DFT results

At the BEEF-vdW level, Y₂IrPd₃ [R-3m] (P = 8 GPa) shows a density of states within about 0.2 eV of the Fermi level of 0.719 states/eV per atom. According to BEEF-vdW, Pt₃AuCd₄ [P4/mmm] has a calculated band gap of 0.0 eV. According to HSEsol, Sc₄BiSe₃ [P2/c] (remark: doubtful: it includes the strain energy of another functional's geometry) has an energy relative to the I4/mmm order of -27.74 meV/atom. According to DFT-r2SCAN, Zr₄HfSiN₂ [P-6m2] has a volume of 17 Å³ per atom. According to PET-OMAD-S (machine-learned potential), Ga2B2N3As [R3m] has an elastic constant C11 of 137.4 GPa, an elastic constant C12 of 270.7 GPa, an elastic constant C13 of 76.32 GPa, an elastic constant C33 of 461.6 GPa and an elastic constant C44 of 77.96 GPa. At the DFT-r2SCAN level, Ga₅Al₂P₃Sb₄ [R3m] shows a volume of 25 Å³ per atom. According to DFT-PBEsol, W₅Co [Cmmm] has a lattice constant a of 4.351 Å, a lattice constant b of 13.01 Å, a lattice constant c of 3.162 Å, a density of 18.14 g/cm³ and a mean distance to the nearest neighbour of 2.654 Å. According to MACE-MPA-0 (machine-learned potential), Mg₂SnS₄ [P-3m1] has a shear modulus (Hill average) of 22.44 GPa, a Young's modulus (Hill average) of 58.28 GPa, an elastic constant C11 of 69.46 GPa, an elastic constant C12 of 33.30 GPa, an elastic constant C13 of 28.67 GPa and an elastic constant C33 of 123.7 GPa. At the MACE-MPA-0 (machine-learned potential) level, Mn₂Fe₃In₃ [Pmmm] shows a bulk modulus of 105 GPa. At the rigid-ion Morse (force field) level, Ca₂ZnO₃ [P-3m1] shows a bulk modulus of 131 GPa. At the DFT-HSE06 level, PtAs [P6₃/mmc] (remark: without LO-TO splitting) shows a highest zone-center phonon frequency of 183 cm⁻¹. According to PET-OMAD-S (machine-learned potential), W3Ge4 [I4/mmm] has a shear modulus (Hill average) of 130.3 GPa, a Young's modulus (Hill average) of 321.1 GPa, an elastic constant C11 of 314.2 GPa, an elastic constant C12 of 163.0 GPa, an elastic constant C13 of 124.7 GPa and an elastic constant C33 of 347.9 GPa. According to DFT-PBEsol, D023 MnPd₃ [I4/mmm] ((001) biaxial strain, ε = -3%) has a volume of 14 Å³ per atom. Experiment gives unstrained MnPd3 (I4/mmm) a volume of 14.83 Å³/atom (diffraction). At the SCAN level, LaZrAs2 [R-3m] (remark: doubtful: it includes the strain energy of another functional's geometry) shows a formation energy of -1.5 eV per atom. At the DFT-r2SCAN level, Al₅N₄As [R-3m] shows a density of 4.308 g/cm³, a mean distance to the nearest neighbour of 2.111 Å, a lattice constant a of 2.867 Å, a lattice constant c of 43.19 Å and a mean distance from the N site to its 6 nearest neighbours of 2.029 Å. At the DFT-r2SCAN level, ZrGe₃O₈ [C2/m] shows a mean distance from the Zr site to its 6 nearest neighbours of 2.072 Å. At the r²SCAN+rVV10 level, FeSi-type PtAl shows a volume of 14 Å³ per atom. According to MACE-MPA-0 (machine-learned potential), Y2Al3Si2 [C2/m] (-2.4% biaxial strain in the (100) plane) has a volume of 18 Å³ per atom. In experiments on unstrained Y2Al3Si2 (C2/m), the volume is 19.11 Å³/atom (293 K, diffraction). At the AM05 level, Ca₂Ir₄InGe₃ [P-4m2] (remark: doubtful: it includes the strain energy of another functional's geometry) shows a formation energy of -0.5 eV per atom. At the DFT-PBEsol level, TaMnPd₆ [P4/mmm] shows a net magnetic moment of 0.6 μB per atom. At the DFT-PBEsol level, ZrTe [F-43m] shows a density of states within about 0.2 eV of the Fermi level of 1.766 states/eV per atom, a mean Fermi velocity of 2.229 10⁵ m/s and an energy relative to the I41md structure of 952.5 meV/atom. According to DFT-r2SCAN, Cu2HgGeSe3Te [Cm] (+1.2% uniaxial strain along [010]) has a density of states within about 0.2 eV of the Fermi level of 0.051 states/eV per atom, an energy relative to the unstrained cell of 0.605 meV/atom and a uniaxial stress, positive in tension of 0.719 GPa. At the r²SCAN+D3(BJ) level, Mg₂SiS₄ [P-3m1] shows a hole mass (harmonic mean over directions) of 2.281 m_e. At the AM05 level, PdFe₂Te₄ [C2/m] (↑↑↓↓) shows a largest spin moment on one atom of 1.032 μB and an energy relative to the parallel start of 25.21 meV per Fe atom. At the DFT-r2SCAN level, TlLaIn2Cl6 [R3] (remark: doubtful: it relaxed to a cell whose proportions differ from the given one's by over 8%) shows an elastic constant C13 of 6.68 GPa, an elastic constant C33 of 4.61 GPa, an elastic constant C44 of 3.56 GPa, a Poisson's ratio (Hill average) of 0.379, a longitudinal speed of sound in a polycrystal of 1.764 km/s and a transverse speed of sound in a polycrystal of 0.779 km/s. According to WC, PtLi [Pmmn] (same cell size and shape as PtPd) has a density of states within about 0.2 eV of the Fermi level of 0.613 states/eV per atom and a mean Fermi velocity of 4.056 10⁵ m/s. At the vdW-DF-cx level, ScHfCoZn [P4mm] (no spin) shows a density of states within about 0.4 eV of the Fermi level of 0.768 states/eV per atom. At the DFT-HSE06 level, MgZn4O5 [Immm] (remark: doubtful) shows a hole mass (harmonic mean over directions) of 0.967 m_e. According to LC-ωPBE, Sb₈SeS₅Te₆ [Pm] has a calculated smallest direct gap of 3.826 eV. At the DFT-HSE06 level, Ru₅Mo₃ [P4/mmm] (remark: doubtful: the cell is unstable against strain in DFT) shows a bulk modulus of 288 GPa. According to AM05, Sr₆AgIn [I4/mmm] (+1.5% uniaxial deformation along [110], cell otherwise fixed) has a density of states within about 0.2 eV of the Fermi level of 0.942 states/eV per atom. At the rev-vdW-DF2 level, Mo₂TiSe₆ [C2/m] shows a formation energy of -0.7 eV per atom.